Computed values

Q: What does r²SCAN+U give for monoclinic Ca2VO4(O2) (P2_1/c)?
A: The largest atom-resolved magnetic moment is 0.31 Bohr magnetons, the μ_0M_s is 0.00 T and the FM stabilisation energy against the most favourable competing order is -6 meV per magnetic atom.

Q: What does G0W0@r²SCAN, with spin-orbit coupling where it matters, averaged at 300 K, over all directions give for SrIn2AsP (P-3m1)?
A: The avg. m_h* at the G0W0 level is 0.17 m_e.

Q: What does r²SCAN+D4 give for Ti2Al2C (P-3m1)?
A: The density is 3.81 g/cm³ and the DOS at E_F is 0.395 per eV per atom.

Q: What does DFT (r2SCAN) give for perovskite cadmium titanate (Pnma)?
A: The average volume per atom is 11 Å^3/atom.
Experimentally, CdTiO3 (Pna21) has a volume of 11.03 Å³/atom (diffraction).

Q: What does DFT (r2SCAN) give for rhombohedral ZnGe2Se (R3m)?
A: The B_0 is 65 GPa.

Q: What does DFT (r2SCAN) give for trigonal Ni3Zn2Ga (P-3m1)?
A: The average volume per atom is 12 Å^3/atom.

Task: estimate the anisotropic Eliashberg theory in r²SCAN result for tetragonal ZrNb2 (P4/nmm).
Answer: r2SCAN superconducting critical temperature from the anisotropic Eliashberg equations with any spin–orbit coupling (SOC) correction applied 17.8 K

Task: estimate the DFT (r2SCAN) result for rhombohedral Y2Cu3Zn12Si2 (R-3m).
Answer: average volume per atom 15 Å^3/atom

Task: estimate the r²SCAN, harmonic result for orthorhombic ScSbO4 (Cmmm).
Answer: lowest Γ-point optical phonon frequency (r2SCAN, negative if imaginary) 125 cm⁻¹, largest vibrational wavenumber at the Brillouin-zone centre (r2SCAN, LO shift omitted) 772 cm⁻¹, r2SCAN frequency of the softest cell-doubling mode (imaginary shown as negative) 85 cm⁻¹, max. imag. phonon freq. (r2SCAN, listed as negative, 0 if none) 0 cm⁻¹, phonon cutoff frequency from r2SCAN 837 cm⁻¹ and average phonon frequency (r2SCAN) 395 cm⁻¹

Task: estimate the r²SCAN+U, with Pr³⁺ and U = 5 eV result for tetragonal PrIr2Si2 (I4/mmm) (U: 5, valence: 3).
Answer: r2SCAN+U energy of the highest occupied 4f state -4.3 eV and lowest-lying empty 4f level position calculated with r2SCAN + Hubbard U 1.8 eV

Q: What does r²SCAN+rVV10 give for CdI (R-3m)?
A: The average volume per atom is 37 Å^3/atom.

Q: What does Boltzmann equation in r²SCAN give for rhombohedral tin(II) metaphosphate (SnP2O6) (R-3) (temperature: 300, grain: 20)?
A: The BTE-calculated mean phonon thermal conductivity κ_ph at 300 K using the r²SCAN functional is 14.73 W m-1 K-1, the smallest principal value of the lattice thermal conductivity tensor at 300 K from the Boltzmann transport equation with r²SCAN is 14.65 W m-1 K-1, the max/min LTC anisotropy at 300 K (DFT-r2SCAN + BTE) is 1.02, the mean phonon Γ/ω at 300 K (r2SCAN BTE) is 1.28 %, the coherence fraction κ_C/(κ_P + κ_C) at 300 K from r2SCAN BTE calculations is 1.31 % and the average lattice thermal conductivity at 300 K for a grain size of 20 nm (r2SCAN) is 4.5 W m-1 K-1.

Q: What does DFT-PBEsol give for Dy2MgGe2 (P4/mbm)?
A: The smallest principal value of the phonon-limited resistivity tensor at 300 K is 31.27 μΩ·cm, the electrical resistivity anisotropy ratio (max/min) is 1.52, the ρ_ph(77 K) from Ziman's resistivity formula is 6.64 μΩ·cm, the phonon-limited (1/ρ)(dρ/dT) at T = 300 K is 0.358 % per K, the Drude relaxation time at 300 K is 16.2 fs and the plasma frequency (PBEsol) is 2.73 eV.

Q: What does DFT (r2SCAN) give for rhombohedral NaAg7Ta8O24 (R3)?
A: The calculated energy gap is 2.9 eV.

Task: estimate the Boltzmann equation in r²SCAN+rVV10 result for monoclinic PdSiSe3 (C2/m).
Answer: coherence fraction κ_C/(κ_P + κ_C) at 300 K from r2SCAN BTE calculations 0.74 %, max/min LTC anisotropy at 300 K (DFT-r2SCAN + BTE) 23.26, smallest principal value of the lattice thermal conductivity tensor at 300 K from the Boltzmann transport equation with r²SCAN 1.05 W m-1 K-1, mean phonon Γ/ω at 300 K (r2SCAN BTE) 0.73 % and BTE-calculated mean phonon thermal conductivity κ_ph at 300 K using the r²SCAN functional 8.90 W m-1 K-1

Q: What does r²SCAN, with independent particles give for orthorhombic ReRuB4 (Pmma)?
A: The film k at 193 nm is 2.34, the refractive index n of the film at 193 nm is 2.16 and the thickness for OD 3 at 193 nm is 45 nm.

Q: What does DFT (r2SCAN) give for tetragonal FeNi2Pt (P4_2/mmc)?
A: The net spin moment is 1.3 Bohr magnetons per atom.

Q: What does r²SCAN+rVV10 give for orthorhombic SbAsS3 (Pnma)?
A: The density is 4.17 g/cm³ and the cohesive energy per atom is 3.23 eV/atom.
When SbAsS3 (getchellite, P21/c) is measured, the density is 3.92 g/cm³ (measured specific gravity).

Q: What does r²SCAN+rVV10 give for the (11-20) facet of rhombohedral nitrogen trifluoride (NF3) (R3m)?
A: The ionization energy is 8.6 eV.

Task: estimate the DFT (r2SCAN) result for tetragonal Li3Nb7Pd2 (P4/mmm).
Answer: density 7.14 g/cm³, energy relative to competing phases 41 meV per atom and DOS at E_F 0.79 per eV per atom

Task: estimate the hybrid DFT (HSE06) result for orthorhombic ZnGa2Ge2O8 (Cmce).
Answer: calculated energy gap 3.6 eV

Task: estimate the DFT (r2SCAN) result for the (0001) hexagonal LiCd2 surface (P6_222).
Answer: vacuum work function 3.9 eV

Task: estimate the DFT (r2SCAN) result for hexagonal Mg3BiN (P6_3/mmc).
Answer: rigidity modulus 53 GPa and elastic modulus (E) 129 GPa

Q: What does DFT (r2SCAN) give for the (10-11) hexagonal LiPd2Be13B2 surface (P-6m2)?
A: The surface formation energy is 1.9 J m-2.

Task: estimate the r²SCAN+rVV10, from the Fermi surface result for cubic MgHgSn (F-43m).
Answer: average plasma frequency ω_p 4.63 eV

Q: What does DFT (r2SCAN) give for monoclinic RbVWO6 (Cc)?
A: The net spin moment is 0.0 Bohr magnetons per atom.

Task: estimate the DFT (r2SCAN) result for KBa3Ta4O12 (Im-3m).
Answer: minimum plasma frequency over polarization directions 4.34 eV, middle principal plasma frequency normalised by the highest 1, solar absorptivity of a planar surface 40 %, T_vis (daylight, 10 nm thick film) 96 %, LSPR quality factor −ε′/ε″ (λ = 633 nm) 2.72 and reflectivity at 633 nm 70 %

Q: What does r²SCAN+rVV10 give for Bi5Pd2Ge3Sb5O30 (C2)?
A: The calculated energy gap is 1.9 eV.

Task: estimate the DFT (r2SCAN) result for the (031) orthorhombic CsRb8AuO surface (Cmcm).
Answer: surface formation energy 0.1 J m-2

Q: What does r²SCAN with spin-orbit coupling, by independent particles and with the shift to HSE06's gap give for monoclinic MgBe7Te8 (C2) (gap: HSE06, wavelength: 635, thickness: 500)?
A: The polarization anisotropy of the absorption onset with spin-orbit coupling is 0.03 eV, the absorption coefficient α at λ = 635 nm (SOC included) is 0 per μm, the maximum theoretical photovoltaic efficiency of a 500 nm thick absorber layer including spin-orbit coupling is 1.1 % and the IPA optical dielectric constant including spin-orbit interaction is 6.64.

Q: What does DFT (r2SCAN) give for cubic Cs2BaSb (F-43m)?
A: The net spin moment is 0.0 Bohr magnetons per atom.

Q: What does Boltzmann equation in r²SCAN+U give for tetragonal Cu2CdO4 (I4_1/a)?
A: The proportion of κ_lat due to intermode phonon tunnelling at 300 K (Boltzmann transport, r²SCAN+U) is 3.93 %, the lattice thermal conductivity anisotropy κ_max/κ_min at 300 K (r2SCAN+U, BTE) is 1.26, the lattice thermal conductivity along the least conductive direction at 300 K (BTE, r2SCAN+U) is 8.50 W m-1 K-1, the mean relative phonon linewidth at 300 K (r2SCAN+U) is 1.5 % and the mean phonon thermal conductivity κ_ph at 300 K calculated using r2SCAN with a Hubbard U correction is 9.24 W m-1 K-1.